Computed values

[GW (G0W0@PBE)] monoclinic ScBiSb2Se3Te3 [Pm]: calculated band gap = 1.21 eV
[PBE+D3(BJ)] monoclinic MoReS4 [Cm], nanosheet, N = 2 layers: mean NN distance = 2.387 Å, height difference Δz between the highest and lowest atoms = 9.316 Å, mean interlayer spacing ⟨d⟩ = 6.027 Å
[PBEsol+D3] Zn3S2Se [P3m1], neutral Se vacancy (site 1 of 2), 36-atom cell, from the pure elements (remark: doubtful: it includes the strain energy of another functional's geometry): energy of formation = 3.71 eV
[GGA-PBE] triclinic In3Ga3As4Sb2 [P1], neutral antisite In on the Ga sublattice (next to 3 As and 1 Sb), cell size N_atoms = 24: calculated HOMO-LUMO gap = 0.023 eV
[HSE] monoclinic WMo3S8 [Cm]: calculated width of the largest electronic gap close to E_F = 1.470 eV, calculated HOMO-LUMO gap = 1.470 eV
[GGA-PBE] monoclinic ScInGa2O6 [Cm]: calculated band gap = 2.30 eV
[GGA-PBE] wurtzite cadmium(II) sulfide(10-10) surface, 10.9 Å thick layer: calculated minimum direct energy gap = 1.425 eV; vs measured: bulk CdS (wurtzite, P63mc): band gap 2.42 eV (at Γ)
[MACE-MPA-0 (machine-learned potential)] Zr4PtZn [C2/m]: V/N = 20.2 Å³ per atom
[GGA-PBEsol] K2Y2S3O [Pm]: bulk modulus B_0 = 43 GPa
[vdW-DF-cx] 9R metallic lithium(11-20) surface, 7.7 Å thick layer: γ_surf = 0.59 J/m²
[GGA-PBE] rhombohedral Ti4C3 [R-3m], Si at the C position (6-fold site), on 1 of 12 sublattice sites: unit-cell edge length a = 3.585 Å, c-axis length = 24.94 Å, average bond length at the dopant site (6 nearest neighbors) = 2.494 Å, volumetric strain based on volume per atom = 4.056 %
[GGA-PBE] tetragonal YNi2Ge2(100) surface [I4/mmm], 4.1 Å thick layer: mean NN distance = 2.397 Å, height difference between the highest and lowest nuclei in the film = 2.730 Å, separation of the closest pair of atoms = 2.327 Å
[GGA-PBEsol] cubic Zn3CdTe4 [P-43m]: density ρ = 5.773 g/cc, mean NN distance = 2.659 Å, unit-cell edge length a = 6.176 Å, Zn–neighbour distance averaged over the 4 closest atoms = 2.642 Å, Cd–neighbour distance averaged over the 4 closest atoms = 2.777 Å
[PBE0@PBE] orthorhombic AgTlSe [Pnma]: calculated minimum direct energy gap = 1.863 eV
[WC] rhombohedral NiAgAl2(11-20) surface [R-3m], 4.2 Å thick layer: electronic density of states near the Fermi level (within about 0.2 eV) = 0.713 states/eV per atom
[PBE+D3(BJ)] gamma-gallium monoselenide [R3m]: unit-cell edge length a = 3.780 Å, c-axis length = 23.80 Å; vs measured: a = 3.755, c = 23.92 Å (3-layer polytype)